[PBEsol] KLiCrO4 in I-4, W-for-Cr substitution, substitution level 1/4: computed widest gap in the density of states around EF = 3.124 eV, computed energy gap between occupied and unoccupied states = 3.124 eV
[PBEsol] K2TlInO4 in P2/m, neutral O-site vacancy (next to 2 In and 1 Tl), 32-atom simulation cell: computed widest gap in the density of states around EF = 1.148 eV, computed energy gap between occupied and unoccupied states = 1.148 eV
[HSE06] TlGeI3 in Pnma, Pb-for-Tl substitution, substitution level 1/8: computed widest gap in the density of states around EF = 2.078 eV, computed energy gap between occupied and unoccupied states = 0.000 eV
[HISS] CdO (cadmium monoxide) in P3m1, Zn-for-Cd substitution (site 2 of 6), substitution level 1/24: computed widest gap in the density of states around EF = 1.815 eV, computed energy gap between occupied and unoccupied states = 1.815 eV; vs expt.: CdO (Fm-3m): optical gap 2.29 eV (polycrystal, direct, Burstein-shifted, electron concentration 0.9 to 1.6e20 cm-3, photocurrent quantum yield spectra)
[HSE06] CdIn2SnO6 in R3: computed widest gap in the density of states around EF = 2.580 eV, computed energy gap between occupied and unoccupied states = 2.580 eV
[TPSSh] TaVO5 in Pnma, In-for-vanadium substitution, substitution level 1/4: computed widest gap in the density of states around EF = 1.583 eV, computed energy gap between occupied and unoccupied states = 0.710 eV, net μ_spin per cell = 2 μ_B, largest local spin magnetic moment μ_spin = 0.593 μ_B
[HSE06] perovskite barium metastannate, Ga-for-Sn substitution, substitution level 1/8 (remark: doubtful: the moment doesn't fit the electron count, so bands are partly filled on this k-mesh): computed widest gap in the density of states around EF = 2.396 eV, computed energy gap between occupied and unoccupied states = 0.000 eV, net μ_spin per cell = 0.500 μ_B, largest local spin magnetic moment μ_spin = 0.081 μ_B; vs expt.: undoped BaSnO3 (perovskite, Pm-3m): band gap 3.1 eV
[HSE06] Tl2SnTe5 in Fmmm: computed widest gap in the density of states around EF = 0.449 eV, computed energy gap between occupied and unoccupied states = 0.449 eV; vs expt.: Tl2SnTe5 (phase not stated): band gap 0.25 eV (Seebeck curve shape)
[HSE06] MgV2O6 (magnesium metavanadate) in C2/m (remark: doubtful: a label or description may not fit the structure that was computed): computed widest gap in the density of states around EF = 4.162 eV, computed energy gap between occupied and unoccupied states = 4.162 eV
[HSE06] W8SiSe15 in P3m1: computed widest gap in the density of states around EF = 0.563 eV, computed energy gap between occupied and unoccupied states = 0.563 eV
[HSE06] dirhodium trioxide(II), Se-for-O substitution (site 1 of 2), substitution level 1/24: computed widest gap in the density of states around EF = 2.173 eV, computed energy gap between occupied and unoccupied states = 2.173 eV; vs expt.: undoped Rh2O3 (Rh2O3-I, corundum, R-3c): optical gap 1.22 eV (indirect, weak transition near 830 nm, reflectance)
[MS2] Th3P4 (trithorium tetraphosphide) in I-43d, Se-for-P substitution, substitution level 1/16: computed widest gap in the density of states around EF = 0.470 eV, computed energy gap between occupied and unoccupied states = 0.000 eV; vs expt.: undoped Th3P4 (I-43d): band gap 0.44 eV (experimental value quoted from Schoenes et al.)
[r2SCAN] Ge2O3, Se substituting for O in a sheet, 1 in 18: computed widest gap in the density of states around EF = 3.545 eV, computed energy gap between occupied and unoccupied states = 3.545 eV
[r2SCAN+rVV10] La3AlO6 in Cmc21, Se substituting for O (site 3 of 4), 1 in 24: computed widest gap in the density of states around EF = 4.120 eV, computed energy gap between occupied and unoccupied states = 4.120 eV
[DD-RSH-CAM] Sr3VSi2O8 in P-3m1, Sn-for-Si substitution, substitution level 1/6: computed widest gap in the density of states around EF = 4.625 eV, computed energy gap between occupied and unoccupied states = 4.625 eV, net μ_spin per cell = 9 μ_B, largest local spin magnetic moment μ_spin = 2.387 μ_B
[DD-PBE0] Cs2PSe5 in P-1: computed widest gap in the density of states around EF = 2.820 eV, computed energy gap between occupied and unoccupied states = 2.820 eV